DFT results

When a (100)-oriented Au₄InSnSb₂ surface (space group I4/mmm) (5.6 Å thick) is calculated with MS-B86bl, the work function is 4.31 eV.
When LaN₂ (space group C2/c) is calculated with DFT-PBEsol, the lowest optical phonon at the zone centre (negative if imaginary) is 104.2 cm⁻¹.
We ran PET-MAD-S 1.6 (machine-learned potential) on Pb_{Sb} in BaSrAgSb (space group F4̄3m) (substitution level 1/8) and found that its substitution energy is 1.03 eV.
We ran DFT-HSE06 on Al₇BSb₈ (space group Imm2) and found that its hole mass (harmonic mean over directions) is 0.259 m_e and its energy of mixing from AlSb and BSb in the P42/mnm structure is 68.97 meV/atom.
We ran DFT-r2SCAN on the (10-11) surface of SrAg2Te2 (space group P-3m1) (10.6 Å film) and found that its ionization energy is 4.56 eV.
We ran mBEEF on Cd substituting for Zn (site 1 of 2) in MgZn3Te4 (space group Amm2) (16.7% Cd) and found that its theoretical widest gap near the Fermi level is 1.638 eV and its theoretical gap between filled and empty levels is 1.638 eV. Measurements on undoped MgZn3Te4 (alloy, F-43m) find a band gap of 2.4 eV (UV-vis-NIR transmittance).
We ran DFT-HSE06 on v_{O}⁰ (site 2 of 3) in BaGaP₂O₈ (space group C2/m) (cell size N_atoms = 36) and found that its density of states within about 0.4 eV of the Fermi level is 0.350 states/eV per atom.
We ran DFT-HSE06 on Sn_{Ga} in Ir₃Ga₂Al (space group P4/mmm) (substitution level 1/8) and found that its substitution energy is 1.53 eV.
When a neutral Ru-on-Cr antisite in Nb2CrRuN2 (space group P4mm) (24-atom cell) is calculated with DFT-r2SCAN, the density of states within about 0.4 eV of the Fermi level is 0.625 states/eV per atom.
When LaIrNi2 (space group R3m) is calculated with DFT-HSE06, the theoretical band gap is 0.00 eV.
When a (100)-oriented Mg₈Bi surface (space group I4/mmm) (14.6 Å thick) is calculated with MS-PBEl (remark: doubtful: it includes the strain energy of another functional's geometry), the surface energy is 0.72 J/m².
When a (112̄0)-oriented K₅AuP₂ surface (space group R3̄m) (8.3 Å thick) is calculated with DFT-r2SCAN, the ionization energy is 2.40 eV.